rhombohedral Ba2OsBiO6 [R-3] by r²SCAN+D3(BJ) (remark: not the ground state) -> largest spin moment on one atom 1.616 μB
cubic FeIr3 [Pm-3m] by GGA-PBEsol (remark: doubtful) -> largest spin moment on one atom 0.753 μB
cubic iron (Fe) [Fm-3m] by r²SCAN (remark: doubtful) -> largest spin moment on one atom 2.613 μB; vs measured: Fe (γ, Fm-3m): ordered moment 0.7 μB (for Fe, neutron diffraction)
monoclinic CoCrS2Br2 [P21/m], isolated sheet, 1 layer by r²SCAN+rVV10 -> largest spin moment on one atom 3.021 μB
tetragonal LuCu2O4 [I41/a] by HSE -> largest spin moment on one atom 0.644 μB
orthorhombic BaVO2H [Pmmm] by HSEsol -> largest spin moment on one atom 1.568 μB
rhombohedral iron(III) oxide (Fe2O3) [R-3c], P substituting for O, 1 in 24 by HISS -> largest spin moment on one atom 4.197 μB
wolframite-type indium niobate, Ag substituting for In, 25% Ag by GGA-PBEsol -> largest spin moment on one atom 0.718 μB
tetragonal plutonium oxyfluoride (PuOF) [P4/nmm], (100) surface, 9.8 Å film by GGA-PBEsol -> largest spin moment on one atom 4.278 μB
rhombohedral holmium oxyfluoride by HSEsol -> largest spin moment on one atom 3.951 μB
Ba2CuP2O8, slab model of the (001) surface, about 13 Å thick by EV93 (remark: not the ground state) -> largest spin moment on one atom 0.627 μB
monoclinic UCu2P2O10 [C2/m] by PBEsol+U -> largest spin moment on one atom 0.712 μB
rhombohedral InNiF6 [R-3], (10-10) surface, 4.4 Å film by r²SCAN -> largest spin moment on one atom 2.093 μB
OsHCl6 [C2/m] by rev-vdW-DF2 -> largest spin moment on one atom 1.746 μB
triclinic MnAs2F12 [P-1], isolated sheet, 1 layer by HSEsol -> largest spin moment on one atom 4.472 μB
rhombohedral ScIn2CrS6 [R3] by GGA-PBEsol -> largest spin moment on one atom 2.651 μB
orthorhombic vanadium(III) oxide chloride (VOCl) [Pmmn], isolated sheet, 1 layer by r²SCAN+rVV10 -> largest spin moment on one atom 1.862 μB
CuB2C8N8 [C2/m], sheet, 2 layers by PBEsol+D3 -> largest spin moment on one atom 0.655 μB
Ca4IrO6 [R-3c] by r²SCAN -> largest spin moment on one atom 0.508 μB; vs measured: ordered moment 0.42 μB (for Ir, taking the moments' arrangement from a calculation, at 4 K, by neutron diffraction, on a powder)
orthorhombic FePd2Ni5 [Pbam] by HISS -> largest spin moment on one atom 3.529 μB
tetragonal Fe5Co3Pd2 [P4/mmm], (101) surface, 10.8 Å film by GGA-PBEsol (remark: doubtful: the result may have an error that comes from the set-up or the analysis) -> largest spin moment on one atom 3.051 μB
trigonal manganese disulfide (MnS2) [P-3m1], isolated sheet, 3 layers by r²SCAN+rVV10 -> largest spin moment on one atom 3.108 μB, orbital moment of the most magnetic element -0.001 μB
La2MnNiO6 [P21/c] by PBEsol+U -> largest spin moment on one atom 2.937 μB; vs measured: La2MnNiO6 (double perovskite): ordered moment 3 μB (ceramic, for Mn, neutron diffraction)
monoclinic MgCrP2O7 [C2] by r²SCAN+rVV10 -> largest spin moment on one atom 3.372 μB